When GaO6Y3 in Cmc2_1 (+2% biaxial strain in the (001) plane) is calculated with DFT (PBEsol), the V/N is 13.4 A^3/atom.

When a 2D sheet of S2Sn (+2.4% biaxial strain in its plane) is calculated with DFT (r2SCAN), the E_strain is 12.74 meV per atom and the average in-plane stress (tensile positive) is 2.122 N/m.

When Ag6CsRbTe4 in C2/m (+0.8% uniaxial strain along [001]) is calculated with DFT-LDA (remark: doubtful: the result may have an error that comes from the set-up or the analysis), the directionally averaged hole effective mass (harmonic mean) is 0.582 m₀.

When AlCoCuRu in P4mm (+6.75% shear strain between [001] and [110]) is calculated with rMS-RPBEl, the magnetic moment per atom is 0.47 μB per atom.

When CeRu2As2 in I4/mmm (+2% biaxial strain in the (001) plane) is calculated with DFT (PBEsol), the lattice parameter a is 4.225 Å, the lattice parameter c is 10.03 Å, the D_calc is 9.129 g/cm³, the average nearest-neighbor distance is 2.603 Å, the minimum first-shell coordination distance d_min of Ru is 2.441 Å and the maximum first-shell Ru–neighbour separation r_max is 2.441 Å. Experiment gives unstrained CeRu2As2 (I4/mmm) a = 4.17, c = 10.387 Å (300 K, powder XRD).

We ran DFT (r2SCAN) on Al3InP3Sb in Pmm2 (+2% uniaxial strain along [001]) and found that its V/N is 23.9 A^3/atom.

When RbLi3S2 in C2/m (+0.75% biaxial strain in the (100) plane) is calculated with DFT (PBEsol), the V/N is 20.5 A^3/atom.

We ran DFT (r2SCAN) on CoPSe in P2_13 and found that its enthalpy of formation is -0.45 eV per atom.